DFT results

1. O4 W1 Zn2 (C2/c, monoclinic): r2SCAN+U volume 13 Å³/atom
2. Sc4Cr2O9 (P-3c1): r2SCAN+U volume 11 Å³/atom
3. Ra3GaSbO7 (I4mm): DFT (r2SCAN) volume 16 Å³/atom
4. O5 Sc2 V1 (P1, triclinic): DFT (r2SCAN) volume 11 Å³/atom; vs experiment: O5 Sc2 V1 (I-4): volume = 11.08 Å³/atom (296 K, diffraction)
5. Si4 Ta3 Tm2 (P2<sub>1</sub>/c, monoclinic): DFT (r2SCAN) volume 17 Å³/atom
6. I1 N1 Zn2 (Pnma, orthorhombic): DFT (r2SCAN) volume 20 Å³/atom
7. Co1 Nb1 O4 (C2/m, monoclinic): r2SCAN+rVV10 volume 12 Å³/atom; vs experiment: volume = 11.76 Å³/atom (diffraction)
8. C4 Hf2 Ti3 (C2/m, monoclinic): DFT (r2SCAN) volume 12 Å³/atom